First-principles data

At the PBE+D3 level, the (10-10) face of lonsdaleite-type Sn (d_slab = 4.0 Å, hydrogen termination) shows an electron affinity of 3.59 eV.
At the MS2 level, the (110) surface of MgO in F-43m (11.4 Å film) shows an electron affinity of 2.42 eV. As measured, MgO (Fm-3m) has an electron affinity of 1.2 eV.
According to PBE+rVV10L, a 2D sheet of β-GaSe in P63/mmc (2-layer slab) has an electron affinity of 4.04 eV. Measurements on GaSe (phase not stated) find an electron affinity of 3.35 eV.
According to DFT-PBE, the (010) face of HfO4Sn in P21/c (film thickness 4.8 Å) has an electron affinity of 5.17 eV.
At the DFT-r2SCAN level, the (111) face of antifluorite Ca2Si (film thickness 16.6 Å) shows an electron affinity of 2.04 eV.
At the DFT (LDA) level, the (11-20) face of ordered AlP0.5As0.5 in R3m (film thickness 5.9 Å) shows an electron affinity of 5.35 eV.
At the HSE06@PBE level, a 2D sheet of ordered SnS0.25Se0.5Te0.25 in Pm (2-layer slab) shows an electron affinity of 3.51 eV.
According to DFT-PBE, the (10-10) face of GaN (film thickness 8.3 Å) has an electron affinity of 4.01 eV. Experimentally, it has an electron affinity of 4.06 eV ((10-10) face, scanning tunnelling spectroscopy in vacuum).
At the DFT (LDA) level, a 2D sheet of orthorhombic GeSe (1L nanosheet) shows an electron affinity of 3.69 eV. Experiment gives GeSe (Pnma) an electron affinity of 4.27 eV (ionisation energy less the band gap).
According to HSEsol, the (0001) face of 4H-Ge (d_slab = 19.7 Å, hydrogen termination) has an electron affinity of 3.94 eV.
At the RPBE+D3 level, the (11-20) face of SeTe2Zn3 in P3m1 (film thickness 8.5 Å) shows an electron affinity of 3.41 eV.
According to r2SCAN+D3(BJ), a 2D sheet of BiFS2Sr in P4/nmm (2-layer slab) (remark: doubtful: the k-points may have missed a band edge, or a crossing of bands) has an electron affinity of 4.33 eV.
At the DFT-r2SCAN level, the (11-20) face of STi in P-6m2 (film thickness 6.4 Å) shows an electron affinity of 3.65 eV.
At the DFT-PBE level, a 2D sheet of orthorhombic GeS (3-layer slab) shows an electron affinity of 3.48 eV. When GeS (Pnma) is measured, the electron affinity is 4.11 eV (photoemission ionisation energy minus band gap).
According to DFT-PBE, the (110) face of AlSb (film thickness 10.9 Å) has an electron affinity of 4.17 eV. Measurements on it find an electron affinity of 3.6 eV (single crystal, (110) face, 300 K).
At the DFT (LDA) level, a sheet of SnSSe in P3m1 (2 layers) (remark: doubtful) shows an electron affinity of 5.72 eV.
According to HSE06@PBE, the (10-10) surface of wurtzite ZnSe in P63mc (3.5 Å film) has an electron affinity of 3.09 eV. As measured, ZnSe (cubic, F-43m) has an electron affinity of 4.09 eV.
At the DFT-HSE06 level, the (11-20) surface of MgGeN2 in P3m1 (4.9 Å film) shows an electron affinity of 4.06 eV.
At the DFT-HSE06 level, the (11-20) surface of In3NP2 in P3m1 (5.9 Å film) shows an electron affinity of 4.24 eV.
At the DFT-PBE level, the (010) face of ordered Ge0.5Si0.5O2 in P21/c (film thickness 8.6 Å) shows an electron affinity of 5.60 eV.
According to DFT-PBEsol, the (001) surface of ScTaO4 in C2/m (19.5 Å film) has an electron affinity of 3.31 eV.
At the DFT-HSE06 level, the (11-20) face of BiNa6Sb in P-6m2 (film thickness 5.4 Å) shows an electron affinity of 2.31 eV.
At the DFT-PBE level, the (010) face of ordered In0.75Ga0.25N in Cm (film thickness 7.0 Å) shows an electron affinity of 4.74 eV.
At the DFT (LDA) level, the (010) face of BaS2Sn in P21/c (film thickness 17.8 Å) shows an electron affinity of 2.20 eV.
According to DFT-PBEsol, the (10-10) face of AlInS3 in P63/mmc (film thickness 10.2 Å) has an electron affinity of 4.69 eV.
According to DFT-PBEsol, the (111) surface of SnF2 in Fm-3m (16.7 Å film) has an electron affinity of 2.60 eV.
According to DFT-r2SCAN, the (11-20) face of BInNSb in R3m (film thickness 3.6 Å) has an electron affinity of 3.25 eV.
According to HSE06@PBE, the (11-20) surface of Sr2OS in R-3m (4.0 Å film) has an electron affinity of 1.75 eV.
According to SCAN, the (11-20) face of ordered ZnSe0.8Te0.2 in R3m (film thickness 6.0 Å) has an electron affinity of 3.63 eV.
According to PBEsol+D3(BJ), a 2D sheet of CdI2-type Br2Mg (1L nanosheet) has an electron affinity of 1.91 eV.
According to HSE06@PBE, the (110) face of LiN3Si2 in Cmc21 (film thickness 9.2 Å) has an electron affinity of 1.48 eV.
According to PBE+D3(BJ), a 2D sheet of PbSeTeZn in R3m (4-layer slab) (remark: doubtful) has an electron affinity of 4.43 eV.